Simulation summary

monoclinic Sc₄SSeTe₄ (Cm) | DD-RSH-CAM | calculated electronic band gap 1.35 eV
tetragonal Ga₅P₂AsSb₂ (I4̄m2) | HSE06 | calculated electronic band gap 1.05 eV
brookite titania (Pbca) | TM | calculated electronic band gap 2.41 eV; vs experiment: band gap 3.3 eV (brookite)
Pb4SSeTe2 (Pmm2) | PBEsol | calculated electronic band gap 0.21 eV
tetragonal NbMoAl₆ (P4/mmm) | optB88-vdW | calculated electronic band gap 0.00 eV
Ga2Te5 (I4/m), +3% uniaxial strain along [100], other dimensions held | evGW0@r2SCAN | calculated electronic band gap 1.85 eV; vs experiment: Ga2Te5 (I4/m): smallest direct gap 1.36 eV (film, optical absorption corrected for scattering)
trigonal TiPt₂Si₆ (P3̄m1), constrained to the TiNi₂Si₆ lattice | PBEsol | calculated electronic band gap 0.00 eV
orthorhombic BaZn₂O₃ (Immm) | r²SCAN | calculated electronic band gap 2.08 eV
orthorhombic C₈H₁₀ (Pbca), (100)-plane biaxial strain: -3% | HSE06+D3 | calculated electronic band gap 7.00 eV
corundum-type indium(III) oxide (R3̄c), -4.5% uniaxial deformation along [11̄00] | DSH | calculated electronic band gap 3.51 eV; vs experiment: unstrained In2O3 (corundum type, R-3c): band gap 3.0 eV (approximate)
tetragonal CaSr₃Pd (I4mm) | HSE06 | calculated electronic band gap 0.00 eV
orthorhombic YPtMn (Pmma), constrained to the YNiMn lattice | PBEsol+DMFT | calculated electronic band gap 0.00 eV